Q: What does WC give for S<sub>P</sub> (next to 3 Ga and 1 In) in CuPt-type In<sub>0.5</sub>Ga<sub>0.5</sub>P (1-in-14 replacement)?
A: The calculated widest gap near the Fermi level is 0.318 eV and the calculated gap between filled and empty levels is 0.000 eV.
Measurements on undoped In0.5Ga0.5P (CuPt-ordered, R3m) find a band gap of 1.85 eV (298 K, ordered alloy, smallest gap observed).

Q: What does HSE06@PBE give for neutral V<sub>Si</sub> in tetragonal zinc silicate (Zn<sub>2</sub>SiO<sub>4</sub>) (space group I-42d, No. 122) (supercell of 28 atoms) (remark: doubtful)?
A: The calculated widest gap near the Fermi level is 1.738 eV.
As measured, undoped Zn2SiO4 (willemite, R-3) has a band gap of 5.4 eV.

Q: What does r2SCAN give for neutral V<sub>Cd</sub> (next to 1 S and 3 Se) in trigonal ordered CdS<sub>0.5</sub>Se<sub>0.5</sub> (space group P3m1, No. 156) (supercell of 32 atoms) (remark: doubtful)?
A: The calculated widest gap near the Fermi level is 1.398 eV.

Q: What does HSE06 give for As<sub>Se</sub> (next to 3 Mo) in hexagonal ordered W<sub>0.5</sub>Mo<sub>0.5</sub>Se<sub>2</sub> (space group P-6m2, No. 187) (1-in-16 replacement)?
A: The calculated widest gap near the Fermi level is 1.055 eV and the calculated gap between filled and empty levels is 0.000 eV.
Measurements on W0.5Mo0.5Se2 (monolayer, P63/mmc) find an optical gap of 1.65 eV (monolayer, 12 K, photoluminescence).